rhombohedral Ga₂BN₃ in R3, no. 146 was studied in AM05, where its hole mass (harmonic mean over directions) equals 0.604 m_e.

Within vdW-DF-cx, 1T-PtSe2 in P-3m1 (at 2 GPa) is found to have a density of states within about 0.2 eV of the Fermi level of 0.253 states/eV per atom.

orthorhombic Ni₂Pt₃Co₃ in Pmm2, no. 25 was studied in PET-OMat-S (machine-learned potential) (remark: without LO-TO splitting), where its top optical phonon equals 230 cm-1.

orthorhombic MoTi₂N₃ in Immm, no. 71 (at 12 GPa) was studied in r²SCAN, where its volume equals 9 Å³/atom.

trigonal Ga₂CS in P3m1, no. 156 (+3% biaxial strain in the (0001) plane, other dimensions held) was studied in PET-OMAD-S (machine-learned potential), where its energy relative to the unstrained cell equals 22.20 meV/atom and its mean in-plane stress, positive in tension equals 6.981 GPa.

Within r²SCAN, orthorhombic IrRu₃O₈ in Cmmm, no. 65 (+2% biaxial strain in the (010) plane) is found to have a density of states within about 0.4 eV of the Fermi level of 0.502 states/eV per atom, an energy relative to the unstrained cell of 16.86 meV/atom and a mean in-plane stress, positive in tension of 12.78 GPa.

cubic TiZrBa₂O₆ in Fm-3m, no. 225 (-2% biaxial strain in the (001) plane) was studied in PET-OMat-S (machine-learned potential), where its energy relative to the unstrained cell equals 11.59 meV/atom and its mean in-plane stress, positive in tension equals -6.845 GPa.

Within MACE-MPA-0 (machine-learned potential), trigonal NbHf₅C₂N₄ in P-3m1, no. 164 (remark: without LO-TO splitting) is found to have a top optical phonon of 571 cm-1.

Within LDA (VWN), trigonal Zn₂PCl in P3m1, no. 156 (+1% biaxial strain in the (0001) plane) is found to have a calculated band gap of 0.0 eV.

α-cristobalite SiO₂ in P4₁2₁2, no. 92 was studied in r²SCAN+rVV10 (remark: doubtful: it includes the strain energy of another functional's geometry), where its energy relative to the C2221 structure equals -2.13 meV/atom.

normal spinel SnMg₂O₄ was studied in PBE0, where its calculated smallest direct gap equals 4.241 eV.

Within PBEsol, cubic Pb₃Sr in Pm-3m, no. 221 is found to have a lowest optical phonon at the zone centre (negative if imaginary) of 15.32 cm⁻¹.

monoclinic TiPdPt₂Si₄ in Pm, no. 6 was studied in revPBE, where its energy of formation equals -0.5 eV/atom.

Within MACE-MPA-0 (machine-learned potential), TaRuN2 in P-6 (at 1.5 GPa) is found to have a volume of 11 Å³/atom.

Within PET-MAD-S 1.6 (machine-learned potential), NiWNb2Mo4 in P4/mmm is found to have a volume of 16 Å³/atom.

monoclinic MoHfTi₂C₄ in C2/m, no. 12 (+1.2% uniaxial strain along [010]) was studied in PET-OMAD-S (machine-learned potential), where its energy relative to the unstrained cell equals 1.644 meV/atom and its uniaxial stress, positive in tension equals 4.259 GPa.

Within LDA, triclinic PbZrSi₃Ge₅ in P1, no. 1 is found to have a lowest optical phonon at the zone centre (negative if imaginary) of 36.64 cm⁻¹.

rock salt InN was studied in PBE+SOC (remark: doubtful), where its density of states within about 0.2 eV of the Fermi level equals 0.016 states/eV per atom.

KSn2Br5 in I4/mcm was studied in PBEsol (remark: doubtful), where its mean electron mass equals 0.40 m_e.

Within PBEsol, monoclinic Al₂GaInSb₄ in Cm, no. 8 is found to have a lattice constant a of 14.61 Å, a lattice constant b of 4.415 Å, a lattice constant c of 7.647 Å, a density of 4.960 g/cm³, a mean distance to the nearest neighbour of 2.673 Å and a β of the conventional cell of 100.0 °.

monoclinic GaAl₂InSc₄N₈ in P2/m, no. 10 was studied in PBEsol, where its hole mass (harmonic mean over directions) equals 0.278 m_e.

TaVN2 in P-6m2 (on the lattice of TaNbN2) was studied in PBEsol (remark: doubtful), where its density of states within about 0.2 eV of the Fermi level equals 0.088 states/eV per atom.

tetragonal SnSi₂ in I-4m2, no. 119 (-0.8% biaxial strain in the (110) plane) was studied in r²SCAN, where its energy relative to the unstrained cell equals 1.320 meV/atom and its mean in-plane stress, positive in tension equals -1.079 GPa.

ScGaGeSiO7 in P1 (-2% biaxial strain in the (001) plane) was studied in PBEsol (remark: without LO-TO splitting), where its top optical phonon equals 1042 cm-1.

cubic ordered InP₀.₅As₀.₅ in F-43m, no. 216 (-0.8% biaxial strain in the (001) plane) was studied in HSE06@PBE, where its calculated band gap equals 0.8 eV.

rhombohedral In₂BiLaO₆ in R32, no. 155 was studied in HSE06, where its calculated smallest direct gap equals 3.121 eV.

Ga3AlSb2As2 in Cm was studied in PBE, where its bulk modulus equals 51 GPa.

tetragonal GaPO₄ in I-4, no. 82 was studied in PBE, where its volume equals 15 Å³/atom. As measured, GaPO4 (P3121) has a volume of 12.60 Å³/atom (173 K, diffraction).

Within PBE, orthorhombic Ni₆LiNaGe₄ in Immm, no. 71 is found to have an energy of formation of -0.3 eV/atom.

cubic SrB₆ in Pm-3m, no. 221 (-0.8% uniaxial strain along [110]) was studied in vdW-DF-C09 (remark: without LO-TO splitting), where its top optical phonon equals 1270 cm-1.

trigonal AlBN₂ in P3m1, no. 156 (-3.6% biaxial strain in the (0001) plane, other dimensions held) was studied in PBEsol, where its energy relative to the unstrained cell equals 43.84 meV/atom and its mean in-plane stress, positive in tension equals -25.42 GPa.

Within PBE, tetragonal Cd₅S₂SeTe₂ in I-4m2, no. 119 is found to have a lattice constant a of 4.446 Å, a lattice constant c of 31.08 Å, a density of 5.191 g/cm³, a mean distance to the nearest neighbour of 2.686 Å, a shortest distance from Te to its first shell of neighbours of 2.833 Å and a longest distance from Te to its first shell of neighbours of 2.834 Å.